DFT results

cubic Laves phase LaAl2 / DFT (PBEsol) / mass density 4.892 g/cc / mean nearest-neighbour (NN) spacing 3.014 Å / length of lattice vector a 8.060 Å / mean La-site bond distance (CN = 16) 3.379 Å; vs observed: density = 4.74 g/cm³ (X-ray density), a = 8.13 Å (MgCu2 type)
LaTa3O9 in C2/m, +1% uniaxial strain along [010] / SevenNet-0 (machine-learned potential) / mean atomic volume 14.5 Å^3/atom; vs observed: unstrained LaTa3O9 (Pnma): volume = 12.11 Å³/atom (diffraction)
MgCu2SiSe4 in Pmn21, -1.5% uniaxial strain along [100] / PET-OMat-S (machine-learned potential) / ΔE vs. the undeformed cell 1.060 meV atom⁻¹ / σ (uniaxial, tension positive) -0.991 GPa
InGaTe2 in P-6m2 / PBE+D4 / formation energy per atom -0.28 eV atom⁻¹
Y2GeSiO7 in Cm / rSCAN (remark: doubtful: it includes the strain energy of another functional's geometry) / formation energy per atom -3.16 eV atom⁻¹
RbVCrO6 in Imma, at 2 GPa / r2SCAN+rVV10 / harmonic mean of the directional hole effective masses 0.906 mₑ
TiPdZn2 in Fm-3m / DFT (PBEsol) / density of electronic states g(E) within roughly 0.2 eV on either side of the Fermi level 0.507 states/eV per atom / mean Fermi velocity ⟨vF⟩ 3.112 10⁵ m/s
HfTiSi4 in Amm2 / PET-OMat-S (machine-learned potential) / mean atomic volume 15.4 Å^3/atom
Cd3Ga2O6 in R3m / DFT (PBEsol) / bulk modulus K 134 GPa
TaW3S2Se6 in Pm, +1.5% uniaxial strain along [001], other dimensions held / DFT (LDA) / theoretical energy band gap 0.00 eV
NiSi2 in P-3m1, on the lattice of NiAl2 / DFT (PBEsol) / density of electronic states g(E) within roughly 0.2 eV on either side of the Fermi level 0.469 states/eV per atom
wurtzite HgSe in P63mc / DFT (r2SCAN) / mean atomic volume 29.9 Å^3/atom; vs observed: HgSe (F-43m): volume = 27.98 Å³/atom (diffraction)
PbCdSe2 in P4/mmm / rVV10 (remark: without LO-TO splitting) / top zone-centre optical mode 119 cm-1
B1 ZrN / revPBE / c44 115.4 GPa / isotropic Poisson ratio (VRH) 0.251 / longitudinal acoustic velocity (polycrystalline average) 7.806 km/s / transverse wave speed cT in a polycrystalline solid 4.503 km/s / ΘD (elastic) 645.5 K; vs observed: C44 = 138 GPa (rock salt), Poisson's ratio = 0.25, Debye temperature = 515 K (B1, calorimetric, computed per mole of metal atoms only, low-temperature specific heat)
In2Ga2P3Sb in Amm2 / DFT (PBEsol) / mean atomic volume 24.7 Å^3/atom
Sr2TiPbO6 in P4/mmm / DFT (r2SCAN) / formation energy per atom -2.60 eV atom⁻¹
Hf2SSeTe2 in P3m1, P3m1 order with 30% unlike pairs / PET-OMat-S (machine-learned potential) (remark: doubtful: it includes the strain energy of another functional's geometry) / energy relative to the P3m1 ordering with 20% unlike pairs 8.184 meV atom⁻¹
tetragonal rutile SnO2 / PW91 (remark: without LO-TO splitting) / top zone-centre optical mode 702 cm-1; vs observed: highest zone-centre phonon = 776 cm⁻¹ (rutile, B2g Raman)
L10 NiCo in P4/mmm / CHGNet 0.3.0 (machine-learned potential) / mean atomic volume 10.8 Å^3/atom
La2ScAlO6 in P-6m2 / DFT (LDA) / formation energy per atom -3.66 eV atom⁻¹
CdZnS2 in P3m1, -1% biaxial strain in the (11-20) plane / HSE06@PBE / theoretical energy band gap 2.45 eV
Sn3GeSe4 in Pm / optB88-vdW / mean atomic volume 28.0 Å^3/atom
2H-GaP, +1.6% biaxial strain in the (10-10) plane / DFT (LDA) (remark: doubtful: the result may have an error that comes from the set-up or the analysis) / electron effective mass m* 0.08 mₑ; vs observed: unstrained GaP (F-43m): electron mass = 0.35 m_e (298 K)
B2 CoAl, at 1.5 GPa / DFT (PBE) / density of electronic states g(E) within roughly 0.2 eV on either side of the Fermi level 0.422 states/eV per atom / mean Fermi velocity ⟨vF⟩ 2.864 10⁵ m/s / unscreened plasma energy averaged over polarisation directions 3.978 eV / product of resistivity and electron mean free path, averaged over directions 17.13 10⁻¹⁶ Ω m²